Simulation summary

Ta2RbAsS2 (R-3m, rhombohedral), no spin | r2SCAN+rVV10 | V/N: 19.5 Å³ per atom
GaPtYb (Pnma, orthorhombic) | r²SCAN | V/N: 19.2 Å³ per atom
Li6SnGe2O9 (C2) | r²SCAN | V/N: 8.9 Å³ per atom
MgK3H5 (P4/mmm, tetragonal) | r²SCAN | V/N: 17.1 Å³ per atom
Ni2La (P6/mmm, hexagonal) | GGA-PBE | V/N: 19.4 Å³ per atom; vs lab value: Ni2La (Fd-3m): volume = 16.56 Å³/atom (diffraction)
In2BaO4 (Pnma, orthorhombic) | r2SCAN+rVV10 | V/N: 14.1 Å³ per atom; vs lab value: In2BaO4 (P21/c): volume = 14.68 Å³/atom (diffraction)
Ac2AsBr2 (P-3m1) | vdW-DF3-opt2 | V/N: 34.8 Å³ per atom
TaScF8 (Pm-3m, cubic) | r2SCAN+rVV10 | V/N: 11.0 Å³ per atom